In2Ga3AlP6 [P3m1]; GFN1-xTB (tight binding); lowest zone-centre optic mode frequency (negative when imaginary): 35.04 cm-1
O'3-sodium nickelate; r²SCAN; maximum local spin moment: 0.847 μB [measured: ordered moment = 1 μB (monoclinic Jahn-Teller distorted layered structure, powder, for Ni, neutron diffraction)]
aluminum antimonide, sheet, uniaxially strained in-plane by +0.75%, normal to a shortest lattice vector; GGA-PBEsol; electronic density of states near the Fermi level (within about 0.2 eV): 0.479 states/eV per atom; strain-induced change in total energy: -0.721 meV atom⁻¹; 2D uniaxial stress σ (positive in tension): -0.277 N/m
gallium(II) sulfide, sheet; rSCAN; CBM depth below vacuum: 3.7 eV
InAl2Sb3 [P3m1]; GGA-PBEsol; effective mass of electrons: 0.05 m_0
CoFe3 [No. 123]; WC; magnetic moment per atom: 2.2 μ_B/atom [measured: CoFe3 (phase not stated): saturation moment per atom = 2.5 μB (approximate peak value of Fe-Co alloys near this composition)]
strontium dialuminate [No. 15], -3.6% [100] uniaxial strain; GGA-PBEsol; strain-induced change in total energy: 7.434 meV atom⁻¹; σ_uniaxial (tensile > 0): -4.807 GPa
CaF2-type nickel disilicide; PET-MAD-S 1.6 (machine-learned potential) (remark: without LO-TO splitting); top zone-centre optical mode: 330 cm-1
B1 aluminum nitride, (111)-plane biaxial strain: +0.8%; GLLB-SC; calculated E_gap: 7.5 eV [measured: unstrained AlN (hexagonal): band gap = 6.2 eV (300 K, direct)]
Hf2W2C3 [R-3m]; PET-OMat-S (machine-learned potential) (remark: without LO-TO splitting); top zone-centre optical mode: 659 cm-1
TaNbSe3Te [No. 156]; LDA; electronic density of states near the Fermi level (within about 0.2 eV): 0.916 states/eV per atom
Ca4PdO6 [No. 167], (0001)-plane biaxial strain: -3.6%; PET-MAD-S 1.6 (machine-learned potential); V/N: 12 A^3/atom
Zr2Mn12GaSn11 [No. 187]; GGA-PBE; E_form: -0.1 eV per atom
PtCoOSe [No. 160]; CHGNet 0.3.0 (machine-learned potential); V/N: 15 A^3/atom
RbFeF3 [No. 221]; GGA-PBEsol (remark: not the ground state); V/N: 14 A^3/atom
ordered W0.75Mo0.25O3 [No. 107], at 6 GPa; GGA-PBEsol; lattice parameter a: 7.434 Å; lattice parameter c: 7.775 Å; ρ: 6.488 g/cm3; average distance from each atom to its closest neighbor: 1.806 Å
CoPt2Ni [No. 47], (001)-plane biaxial strain: -1.5%; EAM (force field); V/N: 13 A^3/atom
Zn4Bi2S [No. 123]; GGA-PBE; V/N: 25 A^3/atom
K2NiVF7 [No. 74]; r²SCAN; magnetic moment per atom: 0.4 μ_B/atom
ordered ZnS0.5Se0.5 [No. 156]; r²SCAN; effective mass of electrons: 0.17 m_0
HfWS3Se [No. 156]; r²SCAN (remark: doubtful: it includes the strain energy of another functional's geometry); E_form: -1.0 eV per atom
titanium orthosilicate [No. 65]; LDA; bulk modulus: 276 GPa
ZrW2MoN4 [No. 156]; r²SCAN; electronic density of states near the Fermi level (within about 0.2 eV): 0.351 states/eV per atom
Ca2TiSnO6 [P4/mmm]; rigid-ion Morse (force field); elastic stiffness c44: 97.09 GPa; νH: 0.255; longitudinal acoustic velocity (polycrystalline average): 7.994 km/s; vt (polycrystal): 4.588 km/s; Debye temperature (elastic): 659.8 K
strontium nitride chloride [No. 166]; GGA-PBE; lattice parameter a: 3.915 Å; lattice parameter c: 21.33 Å; ρ: 3.954 g/cm3; average distance from each atom to its closest neighbor: 2.764 Å; d_min(N–first shell): 2.633 Å; longest N–X distance (X = first-shell neighbor): 2.633 Å [measured: a = 3.889, c = 20.898 Å (diffraction)]
ZrSi3O8 [P2/m]; SevenNet-0 (machine-learned potential); V/N: 9 A^3/atom
NiZnO2 [Cm]; SCAN (remark: not the ground state); electronic density of states near the Fermi level (within about 0.4 eV): 0.375 states/eV per atom; maximum local spin moment: 1.490 μB
CoNiGeSi [P21/m]; GGA-PBE; d_min(Si–first shell): 2.258 Å; longest Si–X distance (X = first-shell neighbor): 2.386 Å
InGa2P2As [Imm2]; GGA-PBE (remark: without LO-TO splitting); top zone-centre optical mode: 335 cm-1
MgZnSi2N4 [No. 7], +2.4% axial strain along [010] at fixed cross-section; HSE; calculated smallest valence-to-conduction band gap at the same k-point: 5.261 eV
ordered Ge0.5Si0.5O2 [No. 82]; rigid-ion Morse (force field) (remark: doubtful); shear modulus (VRH average): 41.09 GPa; E_VRH: 110.9 GPa; elastic stiffness c11: 193.2 GPa; elastic stiffness c12: 67.91 GPa; elastic stiffness c13: 108.8 GPa; elastic stiffness c33: 152.3 GPa
w-boron nitride, +3% [11-20] uniaxial strain; GGA-PBEsol; mean lateral strain ε_lat: -0.291 %